compound	symmetry	system	experiment	functional	remark	result
Cu2ZnAsS4	I-42m	-	-	PET-OMAD-S (machine-learned potential)	-	K0 78 GPa
Al4N2PAs	I-42m	-	-	HSE06	-	atomic volume 15.2 Å³ per atom
Mg3Zn2S3Se2	R3m	-	-	r2SCAN+D3(BJ)-ATM	-	theoretical band gap 2.63 eV
MgGa2SnN4	Pmm2	-	-	r2SCAN	-	crystallographic density Dx 5.553 g/cm³; avg. NN distance rNN 1.971 Å; a-axis length 3.291 Å; lattice parameter b 6.595 Å; unit cell dimension c 4.663 Å; average distance from the Sn site to its 4 nearest neighbors 2.065 Å
CsRbK2Br4	P2/m	-	-	PBEsol	-	lowest zone-center optical phonon frequency (negative if imaginary) 32.21 cm^-1; mean clamped-ion dielectric constant 2.633; orientationally averaged refractive index in the long-wavelength limit 1.623
Ga2AlN3	I-4m2	under uniaxial strain of +0.8% in the [110] direction	Ga2AlN3 (alloy, P63mc): band gap 4.09 eV (film, photoluminescence peak)	LC-ωPBE	-	theoretical direct band gap 9.251 eV
In3AlP2As2	Pmm2	-	-	PBEsol	without LO-TO splitting	maximum zone-center phonon frequency (no LO-TO splitting) 384 cm^-1
Cu2HgSiS4	Pc	+1.5% shear deformation between [001] and [010]	-	HSE06	-	theoretical direct band gap 1.958 eV; strain energy Es 0.371 meV atom⁻¹; tangential stress 0.407 GPa